First-principles data

When unstrained KCrF3 (C2/m) is measured, the volume is 14.55 Å³/atom (diffraction).
Q: What does PET-OMat-S (machine-learned potential) give for KCrF₃ (C2/m, No. 12) ((001) in-plane biaxial strain of -2.4%)?
A: The atomic volume is 15.0 Å3/atom.